We ran PET-OMAD-S (machine-learned potential) on hexagonal Au7 Cu2 Zn3 (No. 189) and found that its E_f is -0.07 eV per atom.
In the lab, CuS (Cmcm) shows a volume of 16.71 Å³/atom (8 K, diffraction). We ran DFT (LDA) on CuS (Cmcm) and found that its volume is 15.8 Å^3/atom.
We ran DFT (LDA) on trigonal La1 Nd1 O3 (No. 156) and found that its E_f is -3.69 eV per atom.
We ran DFT-PBEsol on a sheet of VF4 and found that its E_vac − E_CBM is 6.64 eV.
When the (11-20) surface of CuPt-ordered Ga2PAs (R3m) (9.7 Å film) is calculated with DFT-PBEsol, the E_vac − E_CBM is 4.39 eV.
When the (100) surface of α-zirconium monosilicide (13.9 Å film) is calculated with DFT (LDA), the density of states N(E) averaged over approximately E_F ± 0.2 eV is 0.523 states/eV per atom.
When the (11-20) surface of SnSiC2 (P63mc) (8.4 Å film) is calculated with DFT-PBEsol (remark: doubtful: it includes the strain energy of another functional's geometry), the surface energy per unit area is 1.87 J/m2.
We ran revPBE on a neutral Te-on-Ni antisite in 1T-NiTe2 (P-3m1) (27-atom cell) (remark: doubtful) and found that its density of states N(E) averaged over approximately E_F ± 0.4 eV is 0.508 states/eV per atom.
When a neutral Sn vacancy (site 2 of 2) in SnC (P63mc) (32-atom cell) is calculated with hybrid DFT (HSE06) (remark: doubtful: the moment doesn't fit the electron count, so bands are partly filled on this k-mesh), the calculated largest gap near E_F is 0.275 eV, the calculated HOMO-LUMO energy gap ΔE_HL is 0.000 eV, the total spin moment m_s of the cell is 1.498 μ_B and the maximum site-projected spin moment is 0.390 μ_B.
When monoclinic ordered Ta₀.₅Nb₃.₅CN (No. 6) is calculated with PET-OMat-S (machine-learned potential), the incompressibility is 218 GPa.
We ran SevenNet-0 (machine-learned potential) on PbCdSSe (R3m) and found that its volume is 26.0 Å^3/atom.
When Ag substituting for Zn in MgZnO2 (P3m1) (1 in 9) is calculated with DFT-PBE, the unit cell dimension a is 3.309 Å, the c-axis lattice parameter is 5.264 Å, the ⟨d_NN⟩ (dopant site, 4-fold coordination) is 2.237 Å and the volume change per atom is 1.654 %.
When the (010) surface of monoclinic Ge1 N4 Si2 (No. 11) (5.9 Å film) is calculated with DFT (LDA), the E_vac − E_CBM is 4.84 eV.
When trigonal Cr1 Mo1 N4 W2 (No. 164) is calculated with r²SCAN+rVV10 (remark: doubtful), the density of states N(E) averaged over approximately E_F ± 0.4 eV is 0.462 states/eV per atom.
When a 2D form of Ge1 Hf3 S2 Se6 is calculated with DFT (LDA), the workfunction is 6.23 eV.
When LiNbO3 (R3c) is measured, the band gap is 4.0 eV (approximate value). We ran hybrid DFT (HSE06) on ferroelectric LiNbO3 (R3c) and found that its calculated largest gap near E_F is 4.882 eV and its calculated HOMO-LUMO energy gap ΔE_HL is 4.882 eV.
When Cd substituting for In (10-fold site) in InTe (I4/mcm) (1 in 16) is calculated with PET-OMat-S (machine-learned potential), the substitution energy is 0.72 eV.
When P substituting for O (next to 2 Zr) in Pb2ZrTiO6 (Pmm2) (8.33% P) is calculated with PBEsol+U (remark: doubtful), the total spin moment m_s of the cell is 0.958 μ_B.
We ran DFT-PBE on the neutral V_Te defect (next to 3 Bi and 3 Sn) in a sheet of Bi1 Sb1 Sn1 Te4 (28-atom cell) and found that its thickness d from the bottommost to the topmost atom is 11.14 Å, its mean outward displacement of first-shell atoms from the defect site is -0.121 Å and its max. displacement of host atoms is 0.295 Å.
Measurements on the (110) surface of AlSb (F-43m) find an ionisation energy of 5.22 eV ((110) face). We ran PBE+D3(BJ) on the (110) surface of cubic AlSb (aluminium antimonide) (No. 216) (17.4 Å film) and found that its ionisation energy is 4.66 eV.
We ran DFT-PBEsol on the Hf_Na defect in C15 NaAu₂ (1 in 8) and found that its density of states N(E) averaged over approximately E_F ± 0.4 eV is 0.361 states/eV per atom.
We ran DFT-PBEsol on the (110) surface of Fe5Co4Ni (P4/mmm) (7.9 Å film) and found that its workfunction is 4.96 eV.
We ran SevenNet-0 (machine-learned potential) on PuNi3-type ThFe₃ and found that its incompressibility is 109 GPa.
When orthorhombic ordered Hf₀.₂₅Ti₀.₇₅O₂ (No. 38) is calculated with DFT-PBEsol, the mean clamped-ion dielectric constant is 5.996 and the n_avg (long-wavelength limit, mean over directions) is 2.449.